Calculated properties

## IrNiPtSi$_{3}$ in #160
hybrid DFT (HSE06) results
calculated E$_{g}$: 0.00 eV

## RaSe$_{3}$Sr$_{2}$ in #164, +1% biaxial strain in the (11-20) plane
M05-2X results
calculated E$_{g}$: 5.17 eV

## GaPt$_{2}$SrTi in #119, -1.5% biaxial strain in the (001) plane, other dimensions held
HISS results
calculated E$_{g}$: 0.00 eV

## 4H-tin disulfide
r²SCAN+D3(BJ) results
calculated E$_{g}$: 1.59 eV
experiment: band gap 2.22 eV (4-layer polytype, optical absorption)